Computed values

Within GGA-PBEsol, SnHfSr₂O₆ (space group P4/m, No. 83) is found to have an atomic volume of 13.4 Å³ per atom.
HfTi2O6 (space group C222) (at 1 GPa) was studied in PET-MAD-S 1.6 (machine-learned potential), where its atomic volume equals 20.9 Å³ per atom.
GaIn₃P₄ (space group P3m1, No. 156) was studied in PET-OMAD-S (machine-learned potential), where its atomic volume equals 24.1 Å³ per atom.
Within MACE-MPA-0 (machine-learned potential), Sn₂GeTe₃ (space group P3̄m1, No. 164) is found to have an atomic volume of 30.7 Å³ per atom.
LaAsTe (space group Pnma, No. 62) was studied in PET-OMat-S (machine-learned potential), where its atomic volume equals 28.9 Å³ per atom. Experiment gives it a volume of 28.05 Å³/atom (153 K, diffraction).
TaYO₄ (space group P4̄m2, No. 115) was studied in MACE-MPA-0 (machine-learned potential), where its atomic volume equals 11.7 Å³ per atom. As measured, TaYO4 (P2/c) has a volume of 12.21 Å³/atom (diffraction).
Within GGA-PBEsol, Zn2Al3 (space group C2/m) (+1% biaxial strain in the (100) plane) is found to have an atomic volume of 15.7 Å³ per atom.
Ta₂WHfSi₄ (space group Pm, No. 6) was studied in PET-OMat-S (machine-learned potential), where its atomic volume equals 15.5 Å³ per atom.
InGe (space group Pm3̄m, No. 221) was studied in MACE-MPA-0 (machine-learned potential), where its atomic volume equals 23.0 Å³ per atom.
AlGa₃As₄ (space group Pmm2, No. 25) (uniaxial [100] strain of +2%) was studied in PET-OMAD-S (machine-learned potential), where its atomic volume equals 23.0 Å³ per atom.
Al₄AsP₃ (space group P4̄3m, No. 215) (-0.75% (111) biaxial strain) was studied in GGA-PBEsol, where its atomic volume equals 20.9 Å³ per atom.
Fe₃Li₃OF₇ (space group Cc, No. 9) was studied in PBE+U, where its atomic volume equals 11.7 Å³ per atom.
cubic perovskite SnCsI₃ (uniaxial [001] strain of +0.8%) was studied in r2SCAN meta-GGA, where its atomic volume equals 49.0 Å³ per atom. Experiment gives unstrained SnCsI3 (Pnma) a volume of 43.59 Å³/atom (300 K, diffraction).
Within DFT-LDA, ScBAl2N4 (space group P3m1) is found to have an atomic volume of 10.1 Å³ per atom.
PbSr₂GeO₆ (space group Fm3̄m, No. 225) was studied in r2SCAN meta-GGA, where its atomic volume equals 13.0 Å³ per atom.
Ni₆FeCu (space group Cmmm, No. 65) was studied in GGA-PBEsol, where its atomic volume equals 10.6 Å³ per atom.